{"formula": "Tl2Al", "sg": "I4/mmm", "xc": "DFT-LDA", "density of states within about 0.2 eV of the Fermi level [states/eV per atom]": 0.364}
{"formula": "K2TlBiCl6", "sg": "Fm-3m", "xc": "PET-OMAD-S (machine-learned potential)", "formation energy [eV per atom]": -1.35}
{"formula": "Al3P2As", "sg": "P3m1", "xc": "PBE+D3", "volume [Å³ per atom]": 21.4}
{"formula": "α-tin", "case": "+0.75% equibiaxial strain in (001)", "xc": "DFT (PBEsol)", "remark": "without LO-TO splitting", "highest zone-center phonon frequency [cm⁻¹]": 180, "expt.": "Sn (alpha-Sn, diamond structure, Fd-3m): highest zone-centre phonon 197 cm⁻¹ (film, Raman spectroscopy)"}
{"formula": "Li4CTe6O", "sg": "P-62m", "xc": "r2SCAN meta-GGA", "remark": "doubtful", "density of states within about 0.4 eV of the Fermi level [states/eV per atom]": 0.360}
{"formula": "PtAuSn6Bi2", "sg": "C2", "xc": "MACE-MPA-0 (machine-learned potential)", "formation energy [eV per atom]": -0.15}
{"formula": "ordered In0.5Ga0.5N", "sg": "I-42d", "xc": "DFT (PBE)", "computed smallest direct gap [eV]": 0.320, "expt.": "In0.5Ga0.5N (alloy, wurtzite, P63mc): band gap 1.75 eV (film, 295 K, optical absorption)"}
{"formula": "WMoSSe3", "sg": "Cm", "xc": "PET-OMat-S+D3(BJ) (machine-learned potential)", "volume [Å³ per atom]": 19.3}
{"formula": "CdSnGe2O7", "sg": "C2", "case": "-2% uniaxial strain along [100]", "xc": "DFT-LDA", "hole mass (harmonic mean over directions) [m_e]": 2.529}
{"formula": "MoMn3Cu2C", "sg": "Fd-3m", "xc": "DFT (PBE)", "lattice constant a [Å]": 11.00}
{"formula": "α-molybdenum diboride", "sg": "P6/mmm", "case": "-1% equibiaxial strain in (0001)", "xc": "BLYP", "lowest optical phonon at the zone centre (negative if imaginary) [cm⁻¹]": 243.8}
{"formula": "AsNbO4", "sg": "Cmcm", "xc": "LDA+U", "remark": "doubtful", "mean electron effective mass [electron masses]": 0.53}
{"formula": "ordered W0.5Mo0.5S2", "sg": "P-6m2", "case": "+3.6% uniaxial deformation along [0001]", "xc": "GFN1-xTB (tight binding)", "energy relative to the unstrained cell [meV/atom]": 4.699, "uniaxial stress, positive in tension [GPa]": 2.150}
{"formula": "hafnium germanate", "sg": "Cmmm", "xc": "DFT (PBE)", "hole mass (harmonic mean over directions) [m_e]": 1.742, "shear modulus (Hill average) [GPa]": 110.2, "Young's modulus (Hill average) [GPa]": 281.0, "Poisson's ratio (Hill average)": 0.274, "longitudinal speed of sound in a polycrystal [km/s]": 6.767}
{"formula": "NaLaZr2O6", "sg": "I-42m", "case": "-1.5% equibiaxial strain in (001)", "xc": "DFT (PBE)", "remark": "doubtful", "mean electron effective mass [electron masses]": 1.27}
{"formula": "Bi2InGaO6", "sg": "P-3m1", "xc": "SevenNet-l3i5 (machine-learned potential)", "lowest optical phonon at the zone centre (negative if imaginary) [cm⁻¹]": -198.3}